Compound, Space group, System, Theory, Remark, Result, observed
Ta7Mo intermetallic, "P4/mmm, no. 123", -1% isotropic strain within the (001) plane, r2SCAN, -, volume 18 Å³ per atom, -
Sc5Al3 intermetallic, "I4/mcm, no. 140", -, r2SCAN, -, formation energy per atom -0.4 eV atom⁻¹, -
NiZn2Li3Na3O6, "P31m, no. 157", -, revTPSS, "doubtful: the average over energy may be far from the value at the Fermi level itself, and can even change the other way", density of states N(E) averaged over approximately EF ± 0.4 eV 0.212 states/eV per atom, -
manganese cobalt indium nitride Mn2CoInN, "P4/mmm, no. 123", -2% isotropic strain within the (001) plane, PBEsol, doubtful, E_strained − E_unstrained 13.66 meV per atom, -
MgTiFe4 intermetallic, "F-43m, no. 216", "+1% [111] uniaxial strain, lateral dimensions fixed", LDA, -, E_strained − E_unstrained 1.301 meV per atom; uniaxial normal stress (compression negative) 3.340 GPa, -
C26H10F4S4, "P21/c, no. 14", pressurized to 1 GPa, rev-vdW-DF2, -, volume 11 Å³ per atom, "C26H10F4S4 (P21/c) at ambient pressure: volume = 11.46 Å³/atom (113 K, diffraction)"
LaAu3Al2 intermetallic, "P6/mmm, no. 191", -, r2SCAN+rVV10, -, density of states N(E) averaged over approximately EF ± 0.2 eV 0.473 states/eV per atom, -
Co3Pt intermetallic, "P-6m2, no. 187", -, PBEsol, -, a-axis length 2.593 Å; lattice constant c 8.139 Å; crystal density 13.03 g/cm3; ⟨dNN⟩ 2.461 Å, -
18R-ZnS, "R3m, no. 160", -, r2SCAN, -, volume 20 Å³ per atom, "ZnS (10-layer polytype, P63mc): volume = 19.76 Å³/atom (diffraction)"
PbBaPCl, "R3m, no. 160", -, PET-MAD-S 1.6 (machine-learned potential), -, bulk modulus B0 18 GPa, -
zinc-blende Si0.5Ge0.5, "F-43m, no. 216", "-3.6% [001] uniaxial strain, lateral dimensions fixed", GFN1-xTB (tight binding), -, E_strained − E_unstrained 11.29 meV per atom; uniaxial normal stress (compression negative) -4.409 GPa, -
N, "P42/mnm, no. 136", -, r2SCAN50, -, theoretical energy band gap 13.1 eV, "N2 (Pa-3): optical gap = 8.5 eV (film, 6 K, VUV absorption)"
MnFe4Pt3Pd4, Pmmm, +3% shear strain between [100] and [010], PBEsol+DMFT, not the ground state, maximum long-time d-shell magnetic moment in the paramagnetic phase 3.871 μB; largest instantaneous d-shell magnetic moment 3.982 μB, -
Mg2Cd3Se3Te2, R3m, "-4.5% biaxial strain in the (10-10) plane, other dimensions held", TM, -, theoretical energy band gap 0.6 eV, -
LiNaGeTeO6, "R3, no. 146", "(0001) plane strained biaxially by +2%, remaining dimensions unchanged", GLLB-SC, -, theoretical direct band gap 5.822 eV, -
yttrium scandium gallium nitride YScGaN3, "Imm2, no. 44", pressurized to 10 GPa, LDA (VWN), -, theoretical energy band gap 0.8 eV, -